brüggenite (Ca(IO3)2·H2O): calculated and measured properties

### Density
| source | value | notes |
|---|---|---|
| experiment | 4.267 g/cm³ | brüggenite, calculated from X-ray cell |
| experiment | 4.24 g/cm³ | brüggenite, single crystal, measured specific gravity |
| r2SCAN0 | 4.32 g/cm³ | calculated |
| r2SCAN | 4.26 g/cm³ | calculated |

### Formation energy
| source | value | notes |
|---|---|---|
| experiment | -309.1 kcal/mol for Ca(IO3)2(H2O)1, or -1.117 eV/atom | formation enthalpy, 298 K |
| r2SCAN | -1.099 eV/atom | calculated |
| r2SCAN0 | -1.045 eV/atom | calculated |

### Volume
| source | value | notes |
|---|---|---|
| experiment | 13.27 Å³/atom | diffraction |
| r2SCAN0 | 13.08 Å³/atom | calculated |
| r2SCAN | 13.26 Å³/atom | calculated |